crystal; space group; case; functional; theoretical band gap Eg [eV]; observed
NaSn2As2; R-3m; -; optB88-vdW; 0.0; band gap 0 eV (metallic, no gap)
ordered SnS0.6Se1.4; #156; +3% biaxial strain in the (0001) plane, other dimensions held; r²SCAN+D3(BJ); 1.0; -
N6NbW3Zr2; #156; -; DFT-r2SCAN; 0.0; -
InI; Cmcm; at 6 GPa; mBJ; 0.5; -